Simulation summary

Calculations on Sc2AsSb (R-3m) with r2SCAN yield a volume of 22.9 Å³/atom.

Calculations on EuAg2GeSi (I4mm) with PBEsol yield a ρ_calc of 8.086 g/cc, a mean NN distance of 2.606 angstrom, a lattice parameter a of 4.252 angstrom, a c of 10.64 angstrom and an avg. NN distance at the Eu site (16 neighbors) of 3.318 angstrom.

Calculations on C2H6Ca (No. 14) with LDA (remark: doubtful: it includes the strain energy of another functional's geometry) yield an E_form of -0.31 eV/atom.

With PBEsol, we obtain for Nb5B6 (Cmmm) (-0.8% biaxial strain in the (100) plane) a volume of 10.5 Å³/atom.

With PBEsol, we obtain for Co2IrNi3Ga2 (No. 115) a ρ_calc of 11.19 g/cc, a mean NN distance of 2.496 angstrom, a lattice parameter a of 3.648 angstrom, a c of 6.977 angstrom and an avg. NN distance at the Co site (12 neighbors) of 2.542 angstrom.

With r2SCAN, we obtain for NiPd8In5 (No. 38) a volume of 16.4 Å³/atom.

Calculations on Hf3TiBi2As2 (No. 164) (ordering with P-3m1 symmetry, 50% of pairs unlike) with PET-MAD-S 1.6 (machine-learned potential) yield an E_form of -0.72 eV/atom.

With PBEsol, we obtain for Ca3SiO (Imma) (+1% uniaxial strain along [010]) a calculated band-gap energy of 0.00 eV. As measured, unstrained Ca3SiO (Imma) has a band gap of 0.87 eV (powder, diffuse reflectance).

Calculations on HfTaSnS6 (No. 8) with LDA (remark: doubtful: it includes the strain energy of another functional's geometry) yield an E_form of -1.09 eV/atom.

With PBEsol, we obtain for MgGeZnSe3 (No. 156) a volume of 20.2 Å³/atom.

Calculations on RhAgPtNiAl4 (No. 47) with vdW-DF-C09 yield a density of states within about 0.2 eV of the Fermi energy of 0.379 states/eV per atom.

Calculations on ZrAg3S4 (No. 215) with WC yield a calculated band-gap energy of 0.00 eV.

With HSE06@PBE, we obtain for CaMgMo2N6 (No. 1) (+2% (010) biaxial strain, out-of-plane dimension fixed) a calculated min. direct gap of 1.179 eV.

With PBEsol, we obtain for ReRuFeAl (No. 216) a density of states within about 0.2 eV of the Fermi energy of 0.953 states/eV per atom, a Fermi-surface average of vF of 2.134 10⁵ m/s, a spin polarization near the Fermi level of 69.56 %, a polycrystalline shear modulus in the Voigt-Reuss-Hill approximation of 47.37 GPa, an E_Hill of 134.0 GPa and an elastic stiffness coefficient c11 of 274.8 GPa.

With r2SCAN+rVV10, we obtain for C16H48Ge4Al2P2 (No. 2) an E_form of -0.19 eV/atom.

With r2SCAN, we obtain for HfNb3O8 (No. 166) a lattice parameter a of 3.583 angstrom, a c of 33.55 angstrom, a ρ_calc of 7.815 g/cc, a mean NN distance of 2.132 angstrom, a distance from hafnium to the closest atom in its first coordination shell of 2.175 angstrom and a distance from Hf to its farthest first-shell neighbor of 2.193 angstrom.